DFT results

- Ba2GeO2S2 (P21/m), (010) surface, 12.2 Å film: HSE06 hybrid DFT average nearest-neighbour interatomic distance 2.117 angstrom, separation of the film's two opposite outermost atomic planes 11.19 angstrom, shortest interatomic distance 1.752 angstrom
- Cs2NiAs2 (C2/c): DFT-LDA calculated largest gap near EF 0.443 eV, calculated electronic gap between occupied and empty levels 0.443 eV
- ZnIn5Te8 (C2), neutral native zinc interstitial, vs. pure elements, 28 atoms/cell: r2SCAN+D3(BJ) (remark: doubtful: it includes the strain energy of another functional's geometry) E_form 0.49 eV
- GaAlS3 (Cmc21), sheet, 2 monolayers: HSEsol calculated lowest direct band-gap energy E_dir 3.883 eV, hole effective mass (harmonic mean over directions) 1.681 mₑ
- Cs3CrF6 (Fm-3m): PET-OMat-S (machine-learned potential) average volume per atom 22.1 Å³/atom
- L12 MnNi3 (Pm-3m), Y substituting for Mn, 1 in 8: r2SCAN meta-GGA length of lattice vector a 3.584 angstrom, average bond length at the dopant site (12 nearest neighbors) 2.631 angstrom, ΔV/V (per-atom volumes) 3.098 %
- stannite-type Cu2ZnSnS4: HSE03 calculated largest gap near EF 1.055 eV, calculated electronic gap between occupied and empty levels 1.055 eV
- NbTi3O8 (Pmm2), neutral niobium antisite on the titanium site (site 3 of 3), vs. pure elements, 24 atoms/cell: DFT (PBEsol) E_form 2.17 eV
- ordered Co2WSi0.5Ge1.5 (Amm2): DFT (PBEsol) heat of formation 0.10 eV/atom
- Ta4V3C7 (R-3m), P substituting for C (site 4 of 4), 14.3% P: r2SCAN+SOC density of states within about 0.4 eV of the Fermi energy 0.482 states/eV per atom
- BiF3 (Pnma): DFT (PBEsol) average volume per atom 13.9 Å³/atom; vs experiment: BiF3 (Fm-3m): volume = 12.09 Å³/atom (295 K, diffraction)
- MoRu2Si(110) slab (P4/mmm), 8.1 Å thick film: DFT (PBEsol) density of states within about 0.2 eV of the Fermi energy 0.776 states/eV per atom
- Pt2NiAg(11-20) slab (R-3m), 8.2 Å thick film: DFT (PBEsol) net magnetic moment μ 0.35 μB per atom
- MnSe2O5(001) slab (C2/c), 12.7 Å thick film: HISS conduction band minimum below the vacuum level 2.39 eV
- Pb5ZnS5Te (P1), neutral lead vacancy (next to 3 S), vs. pure elements, 24 atoms/cell: r2SCAN meta-GGA E_form 2.55 eV
- ordered CsLaS0.5Se1.5 (P3m1), bismuth on the selenium site (site 3 of 3), 1 of 12 replaced: vdW-DF-cx total magnetization of the cell 1 μB, max. atomic spin moment ms 0.630 μB
- AuAl (Pnma), silver on the gold site, x_Ag = 12.5%: MS-PBEl (remark: doubtful: the cells may differ in a second way, such as a distortion that only some of them made, so their differences needn't come from the stated change) density of states within about 0.4 eV of the Fermi energy 0.218 states/eV per atom
- RbIO2F2(100) slab (Pca21), 12.7 Å thick film: GAM conduction band minimum below the vacuum level 1.75 eV
- Sc3Rh2Al(110) slab (P4/mmm), 6.8 Å thick film: r2SCAN meta-GGA calculated energy gap 0.00 eV
- Ni5GaSe8 (I-4m2), neutral nickel vacancy (6-fold site), 28-atom simulation cell: DFT-LDA density of states within about 0.4 eV of the Fermi energy 0.667 states/eV per atom
- Ti6TaAlC4 (P-6m2), neutral interstitial oxygen atom, 48-atom simulation cell: r2SCAN meta-GGA density of states within about 0.4 eV of the Fermi energy 0.408 states/eV per atom
- FeCoPt(100) slab (I4mm), 4.0 Å thick film: HSE12s calculated energy gap 0.00 eV
- InAl6Sb7 (R3m), neutral antimony vacancy (site 1 of 7), vs. pure elements, 42 atoms/cell: PET-OMat-S (machine-learned potential) E_form 3.26 eV
- CdSbO3 (R3), In substituting for Cd (site 1 of 2), 1 in 8: HSE06 hybrid DFT calculated largest gap near EF 1.799 eV, calculated electronic gap between occupied and empty levels 0.000 eV